DFT (r2SCAN) run on Sr3SeTe2 in #164 finished: hole mass (harmonic mean over directions) = 0.425 m_e, shear modulus (Hill average) = 24.48 GPa, Young's modulus (Hill average) = 60.40 GPa, elastic constant C11 = 68.18 GPa, elastic constant C12 = 19.48 GPa
DFT (LDA) run on L21 MnNi2Al finished: net magnetic moment = 0.9 μB/atom
evGW0@r2SCAN run on CuNbO3 in #12 finished: calculated band gap = 2.6 eV; vs measured: band gap 2.0 eV (approximate value)
DFT (r2SCAN) run on HfV3P2 in #107, +0.75% biaxial strain in the (110) plane finished: density of states within about 0.2 eV of the Fermi level = 0.730 states/eV per atom, energy relative to the unstrained cell = 2.271 meV/atom, mean in-plane stress, positive in tension = 3.386 GPa
PET-OMat-S (machine-learned potential) run on V3B4 in #71, -2% uniaxial strain along [100] finished: volume = 8 Å³/atom; vs measured: unstrained V3B4 (Immm): volume 8.62 Å³/atom (295 K, diffraction)
DFT (PBEsol) run on IrAl2 in Fm-3m finished: electron-phonon coupling constant λ = 0.431, electrons' mean free path at 300 K = 12.23 nm
DFT (r2SCAN) run on MgCuAl in #74, at 5 GPa finished: calculated band gap = 0.0 eV
DFT (PBEsol) run on BaSrCo3O5 in #38 finished: density of states within about 0.2 eV of the Fermi level = 0.656 states/eV per atom, spin polarisation near the Fermi level = -65.11 %, shear modulus (Hill average) = 55.47 GPa, Young's modulus (Hill average) = 143.3 GPa, Poisson's ratio (Hill average) = 0.292, longitudinal speed of sound in a polycrystal = 5.631 km/s
DFT (PBEsol) run on Rb2InAlS4 in P2/m finished: static dielectric constant = 13
hybrid DFT (HSE06) run on La2PtS in R-3m (remark: without LO-TO splitting) finished: highest zone-center phonon frequency = 212 cm-1
hybrid DFT (HSE06) run on GeSe2 in C2221, on the lattice of SiSe2 finished: calculated band gap = 2.2 eV; vs measured: unstrained GeSe2 (amorphous): optical gap 2.24 eV (298 K, approximate)
DFT (r2SCAN) run on BiSbO3 in Pna21 (remark: doubtful: two programs disagree under PBEsol) finished: lattice constant b = 12.66 Å
DFT (r2SCAN) run on FeGa in #221 finished: density of states within about 0.2 eV of the Fermi level = 0.981 states/eV per atom, mean Fermi velocity = 3.672 10⁵ m/s, spin polarisation near the Fermi level = -72.78 %, largest spin moment on one atom = 2.459 μB
hybrid DFT (HSE06) run on VCr in Pm-3m finished: calculated band gap = 0.0 eV
HISS run on Be2Hg5Te7 in R3m finished: calculated smallest direct gap = 0.631 eV
DFT (PBEsol) run on PbSnSe2 in #123 finished: volume = 27 Å³/atom